{"compound": "cubic AuInLi₂", "space_group": "F4̄3m, no. 216", "method": "DFT (PBEsol)", "K0 [GPa]": 63}
{"compound": "ZnWO4", "space_group": "P2/c", "method": "HSE06@PBE", "theoretical minimum direct band gap [eV]": 4.748}
{"compound": "gamma titanium aluminide", "method": "DFT-LDA", "DOS within ~0.2 eV of EF [states/eV per atom]": 0.902, "average band velocity magnitude at EF [10⁵ m/s]": 3.695}
{"compound": "AlB2-type titanium diboride", "space_group": "P6/mmm, no. 191", "method": "DFT (PBEsol)", "stiffness matrix element C33 [GPa]": 472.9, "stiffness matrix element C44 [GPa]": 275.4, "Hill-averaged Poisson ratio": 0.121, "longitudinal wave speed cL in a polycrystal [km s⁻¹]": 11.67, "polycrystalline transverse sound velocity [km s⁻¹]": 7.665, "Debye temperature from elastic constants [K]": 1230, "observed": "C33 = 454.5 GPa (single crystal, 300 K, rectangular parallelepiped resonance), C44 = 260 GPa (single crystal, dynamic resonance), Poisson's ratio = 0.111 (single crystal, 300 K, rectangular parallelepiped resonance), longitudinal speed of sound = 10.79 km/s (ceramic, sample density 4.36 g/cm3), transverse speed of sound = 7300 m/s (ceramic, about 1% porous, ultrasonic), Debye temperature = 820 K (calorimetric, low-temperature heat capacity)"}